Sn3PbSi2 (Imm2) by HSE06 -> volume 30.5 A^3/atom
monoclinic Rb₂ScSe₄Y (P2/m, No. 10), -1.2% axial strain in the [001] direction by evGW@r2SCAN -> calculated minimum direct energy gap 3.844 eV
hexagonal CuLaPb (P6₃mc, No. 186) by GGA-PBEsol -> formation energy per atom -0.44 eV per atom
B2AsBi (P-4m2) by r²SCAN -> C33 209.0 GPa, C44 104.7 GPa, ν_VRH 0.164, longitudinal wave velocity of the polycrystalline aggregate 5.510 km/s, speed of sound (shear waves, polycrystal) 3.494 km/s, Debye temperature from elastic wave velocities 445.9 K
chalcopyrite silver indium sulfide (I-42d, No. 122), +1% axial strain in the [100] direction by GGA-PBEsol -> volume 23.9 A^3/atom [experiment: unstrained AgInS2 (I-42d): volume = 24.16 Å³/atom (diffraction)]
tetragonal BaClLaO₂ (P4mm, No. 99) by r²SCAN -> formation energy per atom -3.30 eV per atom
orthorhombic Br₃ClCs₂Pd (Amm2, No. 38) by AM05 (remark: without LO-TO splitting) -> ω_max(Γ) 298 cm-1
Ga3B2Sb5 (Imm2) by GGA-PBEsol -> formation energy per atom 0.17 eV per atom
cubic AgCu₄Rh (F-43m, No. 216) by PET-MAD-S 1.6 (machine-learned potential) (remark: without LO-TO splitting) -> ω_max(Γ) 376 cm-1
tetragonal AlGeRu₂ (P4/mmm, No. 123) by r²SCAN -> in-plane ρ_0 × λ (⊥ c) 8.960 10⁻¹⁶ Ω m², ρ_0λ along c 9.781 10⁻¹⁶ Ω m²
rhombohedral Pb₃SSnTe₃ (R3m, No. 160), +2% axial strain in the [0001] direction by TPSSh -> calculated electronic band gap 0.82 eV
ZrN (P-62m), +2.4% biaxial strain in the (0001) plane by r²SCAN (remark: without LO-TO splitting) -> ω_max(Γ) 633 cm-1
cubic InNiSb (F-43m, No. 216) by MACE-MPA-0 (machine-learned potential) -> volume 20.9 A^3/atom
K3H2F (Immm), at 3 GPa by HSE06 -> calculated electronic band gap 5.09 eV
orthorhombic In₃PdPt₂Zn₃Zr₃ (Imm2, No. 44), under an applied pressure of 10 GPa by r²SCAN -> lattice parameter a 4.563 angstrom, length of lattice vector b 13.69 angstrom, unit-cell parameter c 6.439 angstrom, density 10.82 g/cm^3, mean nearest-neighbour (NN) spacing 2.771 angstrom, shortest Zn–neighbor distance in the first coordination shell 2.748 angstrom
ScNi2In (Fm-3m) by HSE06 -> formation energy per atom -0.51 eV per atom
tetragonal barium metaniobate (P4/mmm, No. 123) by rev-vdW-DF2 (remark: doubtful) -> average electron effective mass 0.41 m_0
hexagonal Ni₂Ta (P6/mmm, No. 191), cell parameters taken from MoNi₂ by HSE06 -> average DOS within approximately ±0.2 eV of the Fermi level 0.709 states/eV per atom, spin polarization near E_F -16.81 %, maximum local spin moment 0.300 μB
1T-platinum ditelluride, strained +2.25% in shear between [1-100] and [11-20] by HSEsol -> lowest optical-branch frequency at the BZ center (negative for an imaginary mode) 112.2 cm-1
TaNiIr2 (I-4m2) by GGA-PBEsol -> calculated electronic band gap 0.00 eV
rhombohedral mercuric oxide (R3m, No. 160) by GGA-PBEsol (remark: without LO-TO splitting) -> ω_max(Γ) 308 cm-1
monoclinic Ba₂H₇Re (Cm, No. 8), +1.6% biaxial strain parallel to (001), zero out-of-plane strain by HISS+SOC -> calculated electronic band gap 2.64 eV
orthorhombic HgTi (Pmma, No. 51) by GGA-PBEsol -> calculated electronic band gap 0.00 eV
rhombohedral BrH₂La (R-3m, No. 166), under an applied pressure of 1.5 GPa by HSE06+BSE (remark: doubtful) -> binding energy of the first direct exciton 0.506 eV, energy of the first bright exciton 3.231 eV, BSE refractive index at 589 nm 2.369